With r²SCAN, we obtain for Cs6Sn2Bi5Sb (cesium tin bismuth antimonide) (No. 1) an average volume per atom of 47.9 Å3/atom.

With r²SCAN, we obtain for Zr4Pd4Cu4Ga2AlIn (No. 121) an average volume per atom of 16.1 Å3/atom.

With r²SCAN, we obtain for TiMoPt2Al4 intermetallic (No. 25) an average volume per atom of 15.3 Å3/atom.

Calculations on RbZnInAs2 (C2/m) with GGA-PBEsol yield an average volume per atom of 28.5 Å3/atom.

Calculations on CuNi3Al6 (Amm2) with OFR2 yield an average volume per atom of 12.6 Å3/atom.

With r²SCAN+D3(BJ), we obtain for Cu2TeCl6 (No. 148) an average volume per atom of 23.5 Å3/atom.

With GGA-PBEsol, we obtain for Hf2FeCoNi5 intermetallic (No. 2) an average volume per atom of 12.3 Å3/atom.

Calculations on Sr5Ta4O15 (P-3m1) with r²SCAN yield an average volume per atom of 13.4 Å3/atom.

With GGA-PBEsol, we obtain for Mg3Au2Zn4 (C2/m) an average volume per atom of 17.4 Å3/atom.

With vdW-DF-cx, we obtain for cubic diamond (C) an average volume per atom of 5.7 Å3/atom. In the lab, it shows a volume of 5.67 Å³/atom (313 K, diffraction).

With r²SCAN, we obtain for Pr2BiO2 (I4/mmm) an average volume per atom of 22.4 Å3/atom.

With GGA-PBEsol, we obtain for RbCoBiCl6 (rubidium cobalt bismuth chloride) (No. 149) an average volume per atom of 30.7 Å3/atom.

Calculations on BaPt2Ga2 (P4/nmm) with r²SCAN yield an average volume per atom of 21.0 Å3/atom.

With GGA-PBEsol, we obtain for HfPdCuGa (F-43m) an average volume per atom of 15.2 Å3/atom.

Calculations on RuIn2 intermetallic (No. 123) with GAM yield an average volume per atom of 22.3 Å3/atom.

Calculations on Ag2SiSeTe2 (No. 36) with PET-MAD-S 1.6 (machine-learned potential) yield an average volume per atom of 28.3 Å3/atom.